First-principles data

DFT (LDA) predicts that a neutral missing S atom (v_S) (site 4 of 4) in a sheet of ScPS4 (36-atom cell, from the pure elements) (remark: doubtful: it includes the strain energy of another functional's geometry) has a defect formation energy of 1.68 eV.

hybrid DFT (HSE06) predicts that tetragonal Co2YSi2 (#139) (remark: doubtful: it includes the strain energy of another functional's geometry) has a formation energy per atom of -0.70 eV per atom.

HISS predicts that cubic ordered Nb3Al0.5Ga0.5 (#200) has an average volume per atom of 17.0 Å³/atom.

PBEsol+DMFT predicts that a slab cut parallel to the (100) plane of CrP2 (about 7 Å thick, with W for the outermost Cr) has a largest screened d-shell local moment in the paramagnetic phase of 0.214 Bohr magnetons, a max. d-shell μ_inst of 1.844 Bohr magnetons and a m*/m_band of 1.095.

AM05 gives the (100) surface of Cd3SnSe4 (I-42m) (15.6 Å film) an ionization potential (IP) of 4.94 eV.

DFT-PBEsol predicts that the (100) surface of Cu2HfS3 (P21/m) (18.1 Å film) has a specific surface energy of 0.34 J m⁻².

PET-OMat-S (machine-learned potential) gives Ca4MnCu5Ni2As8 (I-42m) a transverse sound velocity v_t of the polycrystalline aggregate of 2.298 km s⁻¹ and a Debye temperature derived from elastic moduli of 293.8 K.

M05-2X predicts that trigonal SbS (#164) has a calculated largest energy gap near the Fermi level of 1.475 eV and a calculated gap between the highest occupied and lowest unoccupied levels of 1.475 eV.

SCAN+rVV10 gives the (10-11) surface of rhombohedral Pt3Te2 (#155) (14.1 Å film) an electronic DOS in a window of about ±0.2 eV centered on the Fermi energy of 0.406 states/eV per atom.

PBEsol+DMFT predicts that Ga substituting for Al (site 2 of 2) in TaCo4Al3 (I4/mmm) (1 in 12) has a largest screened d-shell local moment in the paramagnetic phase of 0.346 Bohr magnetons and a max. d-shell μ_inst of 1.396 Bohr magnetons.

hybrid DFT (HSE06) gives Cd incorporated on the In sublattice (Cd_In) (site 1 of 2) in monoclinic InScYN3 (#5) (1 in 6) a calculated largest energy gap near the Fermi level of 2.564 eV and a calculated gap between the highest occupied and lowest unoccupied levels of 0.000 eV.

DFT (r2SCAN) gives orthorhombic ZnO (#61) an average volume per atom of 12.4 Å³/atom. Measurements on ZnO (P63mc) find a volume of 11.80 Å³/atom (diffraction).